First-principles data

WVS2Se2 (P-3m1)
functional: PBE+D3(BJ)
formation energy: -0.79 eV per atom

Ga5P3As2 (R3m)
functional: GGA-PBE
remark: doubtful
mean electronic relative permittivity: 11.87
long-wavelength refractive index (mean over directions): 3.445

HfWMo2N4 (P2/m), +1.5% shear strain between [010] and [100]
functional: GGA-PBE
density of states within about 0.2 eV of the Fermi level: 0.452 states/eV per atom
energy relative to the unstrained cell: 1.079 meV/atom
shear stress: 2.164 GPa

FeCoCu (P3m1)
functional: EAM (force field)
elastic constant C44: 38.45 GPa
Poisson's ratio (Hill average): 0.356
longitudinal speed of sound in a polycrystal: 4.858 km/s
transverse speed of sound in a polycrystal: 2.297 km/s
elastic Debye temperature: 340.3 K

ordered Si0.5Ge0.5S2 (P21)
functional: MACE-MPA-0 (machine-learned potential)
volume: 25.1 Å³ per atom

Cd3Ga2SnO8 (Cm), -2% isotropic strain within the (100) plane
functional: GGA-PBE
mean electron effective mass: 0.14 electron masses

TiSiO4 (P321)
functional: r²SCAN
remark: doubtful
hole mass (harmonic mean over directions): 2.321 m_e

InGa5N6 (Cm), under uniaxial strain of +2% in the [001] direction
functional: LDA
volume: 11.9 Å³ per atom

Au2AlSn (P-6m2), -1.5% uniaxial strain along [0001]
functional: PW91
calculated band gap: 0.00 eV

In3As2Sb (Cm)
functional: SevenNet-0 (machine-learned potential)
formation energy: -0.18 eV per atom

BaSrCrBiSe6 (F-43m)
functional: MACE-MPA-0 (machine-learned potential)
volume: 29.3 Å³ per atom

Cr6RuIrN2 (P4/mmm), +1% biaxial strain in the (001) plane
functional: GGA-PBE
density of states within about 0.2 eV of the Fermi level: 1.311 states/eV per atom
energy relative to the unstrained cell: 4.048 meV/atom
mean in-plane stress, positive in tension: 5.833 GPa

L12 TiZn3
functional: SevenNet-l3i5 (machine-learned potential)
shear modulus (Hill average): 36.35 GPa
Young's modulus (Hill average): 97.35 GPa
elastic constant C11: 132.3 GPa
elastic constant C12: 84.92 GPa
elastic constant C44: 48.41 GPa
Poisson's ratio (Hill average): 0.339

ThPb (R-3m)
functional: BLYP
formation energy: -0.17 eV per atom

In2Ga2AlP5 (Cm), +2% isotropic strain within the (010) plane
functional: PET-OMat-S (machine-learned potential)
energy relative to the unstrained cell: 8.394 meV/atom
mean in-plane stress, positive in tension: 2.853 GPa

TiAgSi2 (P4/nmm)
functional: PET-OMAD-S (machine-learned potential)
lowest optical phonon at the zone centre (negative if imaginary): 52.30 cm⁻¹

SrCaTi2O6 (P4/mmm)
functional: GGA-PBEsol
volume: 11.6 Å³ per atom

spinel CdSc2S4
functional: GGA-PBEsol
mean electron effective mass: 0.24 electron masses

AgTaN2 (R-3m)
functional: GGA-PBE
calculated band gap: 0.99 eV

WSSe, sheet, +3% biaxial strain in its plane
functional: Stillinger-Weber (force field)
remark: without LO-TO splitting
highest zone-center phonon frequency: 483 cm⁻¹

PdPb2 (I4/mcm), -0.5% isotropic strain within the (001) plane
functional: r²SCAN
volume: 23.6 Å³ per atom
measured: unstrained PdPb2 (I4/mcm): volume = 22.95 Å³/atom (diffraction)

PtNiGe2 (Pmc21), +2.4% isotropic strain within the (001) plane
functional: PET-MAD-S 1.6 (machine-learned potential)
volume: 15.1 Å³ per atom

Ni2PF (R-3m)
functional: rSCAN
density of states within about 0.2 eV of the Fermi level: 0.298 states/eV per atom
mean Fermi velocity: 2.498 10⁵ m/s

LaPt (Cmcm), lattice parameters set to ZrPt values
functional: GGA-PBEsol
density of states within about 0.2 eV of the Fermi level: 0.573 states/eV per atom
mean Fermi velocity: 6.225 10⁵ m/s
Drude plasma energy (mean over directions): 6.204 eV
resistivity times mean free path, ρλ (mean over directions): 9.142 10⁻¹⁶ Ω m²